Mn2HgTe3 [I-4m2], spins alternating (100) planes / DFT (PBE) / volume 34 Å³/atom
TbZn2Ga [Fm-3m] / DFT (PBEsol) / volume 18 Å³/atom
Mg2Pb3S4Se [Imm2], (001) biaxial strain, ε = +1% / DFT (PBEsol) / volume 23 Å³/atom
Cd3Zn3TeS2Se3 [P31m] / DFT (PBE) / volume 26 Å³/atom
CdAg2 [Fd-3m] / MACE-MPA-0 (machine-learned potential) / volume 20 Å³/atom
FePt3Si4 [R3] / SevenNet-l3i5 (machine-learned potential) / volume 14 Å³/atom
SnTiO2 [P-6] / DFT (PBE) / volume 15 Å³/atom
In5GaSb6 [Cm] / DFT (PBE) / volume 35 Å³/atom
hexagonal close-packed magnesium, P = 1.5 GPa / MEAM (force field) / volume 22 Å³/atom; vs experiment: Mg (P63/mmc) at ambient pressure: volume 23.24 Å³/atom (diffraction)
Tb9CoNi4Ge8 [Immm] / DFT (PBE) / volume 20 Å³/atom
GaAlN2 [Cm], (010) biaxial strain, ε = -1% / DFT (PBE) / volume 11 Å³/atom
Cd6S3Se2Te [P31m], +3% [1-100] uniaxial strain / DFT (PBE) / volume 29 Å³/atom